Computed values

With r2SCAN meta-GGA, we obtain for Hf4C3N in Pm-3m a resistivity at 300 K of 14.1 μΩ cm.
With DFT (PBEsol), we obtain for YAuAg in Cmcm a resistivity at 300 K of 19.1 μΩ cm.
Calculations on Ir2CuAl in P4/mmm with r2SCAN meta-GGA yield a resistivity at 300 K of 17.8 μΩ cm.
With r2SCAN meta-GGA, we obtain for NbRu4Zn2Ge in P4/mmm a resistivity at 300 K of 18.9 μΩ cm.
With DFT (PBEsol), we obtain for W2RuPt in Pmmm a resistivity at 300 K of 12.0 μΩ cm.
Calculations on LaGa2Al2 in I4/mmm with DFT (PBEsol) yield a resistivity at 300 K of 17.9 μΩ cm.
With r2SCAN meta-GGA, we obtain for V2Cu3Ir3 in P-6m2 a resistivity at 300 K of 37.0 μΩ cm.
With r2SCAN meta-GGA, we obtain for ZrNbVN3 in Cm (at the lattice parameters of TaNbVN3) a resistivity at 300 K of 35.7 μΩ cm.
Calculations on HfIr2Zn in P4/mmm with DFT (PBEsol) yield a resistivity at 300 K of 9.4 μΩ cm.
With DFT (PBEsol), we obtain for Ta3NbN2 in P3m1 a resistivity at 300 K of 15.0 μΩ cm.
Calculations on NbRhPtPd in I-4m2 with DFT (PBEsol) yield a resistivity at 300 K of 19.9 μΩ cm.
Calculations on Ta5WN6 in P-6 with DFT (PBEsol) yield a resistivity at 300 K of 43.9 μΩ cm.
With DFT (PBEsol), we obtain for cubic Laves phase ZrCo2 (+1.6% strain along [001], no Poisson relaxation) a resistivity at 300 K of 45.6 μΩ cm.
With DFT (PBEsol), we obtain for TaNbNi in Fmmm a resistivity at 300 K of 55.6 μΩ cm.
With r2SCAN meta-GGA, we obtain for IrSi2 in Cmce a resistivity at 300 K of 16.0 μΩ cm.
Calculations on NbTa2W3 in P-3m1 with r2SCAN meta-GGA yield a resistivity at 300 K of 8.2 μΩ cm.
Calculations on Ba2IrCu in R3m with r2SCAN meta-GGA (remark: doubtful) yield a resistivity at 300 K of 21.8 μΩ cm.
With r2SCAN meta-GGA, we obtain for ZrCuSn in P-6m2 (at the lattice parameters of ZrCuGa) a resistivity at 300 K of 131.9 μΩ cm.
Calculations on Ta2Ru in P4/mmm with DFT (PBEsol) yield a resistivity at 300 K of 53.0 μΩ cm.
With r2SCAN meta-GGA, we obtain for CaCu2Al in P63/mmc (on the lattice of BaCu2Al) a resistivity at 300 K of 16.9 μΩ cm.
With DFT (PBEsol), we obtain for ScAuGe in P63mc (-1% uniaxial strain along [11-20]) (remark: doubtful) a resistivity at 300 K of 51.3 μΩ cm. Experiment gives unstrained ScAuGe (P63mc) a resistivity of 60 μΩ cm (polycrystal, 300 K).
With DFT (PBEsol), we obtain for Mg6SiAl in P4/mmm a resistivity at 300 K of 9.0 μΩ cm.
Calculations on YIrCoSi2 in I-4m2 with r2SCAN meta-GGA yield a resistivity at 300 K of 14.9 μΩ cm.
With r2SCAN meta-GGA, we obtain for HfTaN in P3m1 a resistivity at 300 K of 20.6 μΩ cm.
With r2SCAN meta-GGA, we obtain for Ta3Ru in Cmcm a resistivity at 300 K of 12.8 μΩ cm.
Calculations on Ti3MoSi2 in P-3m1 (at the lattice parameters of Ti3MoAl2) with r2SCAN meta-GGA yield a resistivity at 300 K of 81.6 μΩ cm.
With DFT (PBEsol), we obtain for face-centered cubic silver (+3% biaxial strain parallel to (111)) a resistivity at 300 K of 1.9 μΩ cm. Experiment gives unstrained Ag (Fm-3m) a resistivity of 1.61 μΩ cm (298 K, high purity).
Calculations on Y3N in R-3c with r2SCAN meta-GGA yield a resistivity at 300 K of 85.6 μΩ cm.
Calculations on Y2Ir6B in Fm-3m with DFT (PBEsol) yield a resistivity at 300 K of 8.1 μΩ cm.
Calculations on TiRhP in P-62m with DFT (PBEsol) (remark: doubtful) yield a resistivity at 300 K of 115.5 μΩ cm.
Calculations on TiCd2 in P4/nmm with DFT (PBEsol) yield a resistivity at 300 K of 20.4 μΩ cm.
Calculations on TiMoSi2 in Pmm2 with DFT (PBEsol) yield a resistivity at 300 K of 17.0 μΩ cm.